Compound & Symmetry & Theory & Remark & Theoretical VBM–CBM gap [eV] & lab value \\
\hline
Sr4GaMoO8 & Cmmm & HSE & - & 1.57 & - \\
tetragonal Ag2InGaSe4 & I-4, No. 82 & HSE & - & 1.18 & AgGa0.5In0.5Se2 (alloy, I-42d): band gap = 1.4 eV (optical transmission edge) \\
tetragonal KAg2PS4 & I-42m, No. 121 & HSE & - & 2.28 & band gap = 2.92 eV (powder, optical absorption edge) \\
trigonal CsScVI6 & P312, No. 149 & HSE & - & 2.99 & - \\
tetragonal TiCuSb & I4/mmm, No. 139 & r²SCAN & - & 0.00 & - \\
orthorhombic Sr2EuCu2GaO7 & Ima2, No. 46 & r2SCAN+U & - & 0.53 & - \\
tetragonal CuMnTe2 & P-4m2, No. 115 & HSE & - & 0.00 & - \\
rhombohedral NaSr3SbO6 & R-3c, No. 167 & HSE & - & 4.82 & - \\
CsTmZnS3 & Cmcm & HSE & 4f levels left out & 3.67 & - \\
tetragonal Fr2VCl5 & P4/mmm, No. 123 & HSE & - & 3.05 & - \\
tetragonal ThCmO4 & I41/amd, No. 141 & HSE & - & 1.33 & - \\
tetragonal Ba2Zn2SbAsF2 & P4mm, No. 99 & HSE & - & 0.52 & - \\
Ca5Pd2Pt & I4/mcm & r²SCAN & - & 0.00 & - \\
tetragonal BaMnGe & P4/nmm, No. 129 & HSE & - & 0.00 & - \\
monoclinic KMnAlO4 & P2/m, No. 10 & HSE & - & 4.09 & - \\
tetragonal LiAlPo2 & I-42d, No. 122 & HSE & - & 2.05 & - \\
rhombohedral FrAtBr2 & R-3m, No. 166 & r2SCAN+rVV10 & - & 1.93 & - \\
orthorhombic FrNiVF6 & Imma, No. 74 & HSE & - & 3.71 & - \\
Na2MgPuCl8 & P2/m & r2SCAN+rVV10 & - & 0.99 & - \\
triclinic C17H18N2O3 & P-1, No. 2 & HSE & - & 3.23 & - \\
CuGeO3 & Pbam & HSE & - & 4.02 & CuGeO3 (orthorhombic chain germanate, Pmma): band gap = 3.5 eV (optical absorption) \\
RbInSnF6 & P312 & HSE & - & 4.80 & - \\
monoclinic FrCl4F & C2/m, No. 12 & HSE & - & 3.83 & - \\
cubic NiIrCuSn & F-43m, No. 216 & HSE & - & 0.00 & - \\